Calculated properties

monoclinic Mn2AlCoC4 (space group #5)
functional: MACE-MPA-0 (machine-learned potential)
mean atomic volume: 10.1 Å³/atom

monoclinic Zn2SnAs3 (space group #9)
functional: r2SCAN
mean atomic volume: 24.1 Å³/atom

monoclinic Ag7AuGe2Sb (space group #8)
functional: PET-OMAD-S (machine-learned potential)
mean atomic volume: 17.5 Å³/atom

triclinic BaSrIrBiO6 (space group #1)
functional: MACE-MPA-0 (machine-learned potential)
mean atomic volume: 15.3 Å³/atom

SnGeSe4 (space group P-42c)
functional: PET-OMAD-S (machine-learned potential)
mean atomic volume: 28.0 Å³/atom

Na3AgTe4O14 (space group C2/m)
functional: PBEsol
mean atomic volume: 12.7 Å³/atom

tetragonal TiNi5Cu2 (space group #139)
functional: r2SCAN+rVV10
mean atomic volume: 11.0 Å³/atom

tetragonal Mg2Mo4NiRh5 (space group #139)
functional: r2SCAN
mean atomic volume: 14.4 Å³/atom

monoclinic Cd4Sn3GeAs8 (space group #5)
functional: r2SCAN
mean atomic volume: 27.7 Å³/atom

tetragonal Hf3Si (space group #139)
functional: PBEsol
mean atomic volume: 19.0 Å³/atom

tetragonal MnNi5Al2 (space group #139)
functional: MACE-MPA-0 (machine-learned potential)
mean atomic volume: 11.8 Å³/atom

orthorhombic LiNd2O3H (space group #71)
functional: r2SCAN
mean atomic volume: 11.5 Å³/atom

monoclinic Sr2Ir2Si (space group #15)
functional: PBEsol
mean atomic volume: 21.7 Å³/atom

Mn4Cr3Ru (space group Pmmm)
functional: SevenNet-l3i5 (machine-learned potential)
mean atomic volume: 12.0 Å³/atom

monoclinic Na2UO3 (space group #12)
functional: r2SCAN
mean atomic volume: 14.2 Å³/atom

monoclinic Hg2Zn3Te5 (space group #8)
functional: SevenNet-l3i5 (machine-learned potential)
mean atomic volume: 32.3 Å³/atom

monoclinic La2Ru2Ir2As3P (space group #5)
functional: MACE-MPA-0 (machine-learned potential)
remark: doubtful: it relaxed to a cell whose proportions differ from the given one's by over 8%
mean atomic volume: 18.6 Å³/atom

hexagonal Ta (space group #194)
functional: PBEsol
mean atomic volume: 18.2 Å³/atom
expt.: Ta (P-421m): volume = 18.34 Å³/atom (diffraction)

orthorhombic SrMg2In6 (space group #71)
functional: r2SCAN
mean atomic volume: 27.6 Å³/atom

EuHg3 (space group P63/mmc)
functional: r2SCAN
remark: not the ground state
mean atomic volume: 25.9 Å³/atom

tetragonal CsRbCuAuCl6 (space group #119)
functional: PBEsol
mean atomic volume: 26.3 Å³/atom

MnFe4Ni5 (space group P4/m)
functional: r2SCAN
mean atomic volume: 11.4 Å³/atom

W2GeSi3 (space group P21/m)
functional: r2SCAN
mean atomic volume: 13.8 Å³/atom

VPdAu (space group I4mm)
functional: r2SCAN
mean atomic volume: 15.1 Å³/atom